Calculated properties

compound	symmetry	system	method	cell volume per atom [Å³/atom]	experiment
Hf3TiS8	P2/m	-	PBE+D3(BJ)	20.7	-
sphalerite-type cadmium telluride	-	-	r²SCAN	34.9	volume = 34.01 Å³/atom (diffraction)
Ag-Cu-Al compound AgCu₂Al	F4̄3m, #216	-	GGA-PBE	14.1	-
strontium titanium tin oxide Sr₂TiSnO₆	P4/mmm, #123	-	MACE-MPA-0 (machine-learned potential)	13.0	-
copper indium tin oxide CuInSnO₄	Pmc2₁, #26	at 7.5 GPa	r²SCAN	11.4	-
TaPt2Si3	Pmc21	-	DFT-LDA	14.9	-
MgSnSiO₅	Amm2, #38	+2.4% uniaxial strain along [001]	PET-MAD-S 1.6 (machine-learned potential)	11.2	-
FePt	R-3m	-	GGA-PBEsol	13.5	FePt (P4/mmm): volume = 13.70 Å³/atom (diffraction)
CsCl-type ScPt	-	-	MS2	17.6	volume = 17.45 Å³/atom (diffraction)
Sn₂NTe	Pmm2, #25	-	SevenNet-l3i5 (machine-learned potential)	22.7	-
ordered Cd₀.₂Hg₀.₈Te	I4̄m2, #119	-	Stillinger-Weber (force field)	33.8	-
calcium lead zirconium oxide Ca₂PbZrO₆	Fm3̄m, #225	-	GGA-PBEsol	14.2	-
GeF₂ (germanium difluoride)	P2₁2₁2₁, #19	+1% biaxial strain in the (100) plane	rev-vdW-DF2	15.9	unstrained GeF2 (P212121): volume = 16.73 Å³/atom (diffraction)
ZrSi₂O₆	C222, #21	-	GGA-PBEsol	17.2	-
Si₂CGe	R3m, #160	-	PET-OMat-S (machine-learned potential)	15.3	-
K₃ClBr₂	P6̄m2, #187	P-6m2 order with 19% unlike pairs	PET-OMAD-S (machine-learned potential)	33.6	-
hafnium tantalum nitride HfTaN₂	P4/mmm, #123	-	MACE-MPA-0 (machine-learned potential)	11.3	-
ordered In₀.₅Ga₀.₅N	R3m, #160	-	GGA-PBEsol	13.4	-
calcium selenide CaSe₂	I4/mmm, #139	+3% uniaxial strain along [001]	PBEsol+D3	24.8	-
Ta-Mn-Rh-Al compound TaMnRhAl	F4̄3m, #216	-	GGA-PBEsol	13.7	-
Pt (platinum)	Fm3̄m, #225	-	r²SCAN	15.3	volume = 15.09 Å³/atom (diffraction)
Ge	Cmcm	-	Tersoff (force field)	25.0	Ge (Fd-3m): volume = 22.63 Å³/atom (diffraction)
ordered Hf₀.₅Zr₀.₅Si₁.₅Ge₀.₅	Cm, #8	-	PET-OMat-S (machine-learned potential)	17.0	-
PdAuSn8	C222	-	PET-OMAD-S (machine-learned potential)	24.1	-
aluminum gallium antimonide Al₅GaSb₆	P31m, #157	-	GGA-PBE	30.1	-
Pd-Pt compound PdPt₂	Immm, #71	-	GGA-PBEsol	14.8	-
InScO3	C2/m	+3% biaxial strain in the (010) plane	PET-OMAD-S (machine-learned potential)	13.1	-
Pt-Co-Ni-Al compound Pt₂CoNi₂Al₅	C2/m, #12	+1.6% uniaxial strain along [010]	PET-OMat-S (machine-learned potential)	13.2	-
Al₄SbPS₃	P6̄m2, #187	-	PET-OMat-S+D3(BJ) (machine-learned potential)	20.4	-
iron cobalt nickel boride FeCo₂NiB₄	Pm, #6	at 8 GPa	PET-OMat-S (machine-learned potential)	7.6	-
Pb₂HgS₂Se	P3m1, #156	-	GGA-PBE	26.5	-
ordered Mg₀.₂₅Zn₀.₇₅O	Pmm2, #25	-	SevenNet-l3i5+D3(BJ) (machine-learned potential)	12.1	-